## Sc4PtCu2Ga (No. 166)
DFT (PBEsol) results
formation enthalpy: -0.6 eV per atom

## zinc-blende CdTe (F-43m)
DFT-LDA results
V/N: 33 Å^3/atom
observed: volume = 34.01 Å³/atom (diffraction)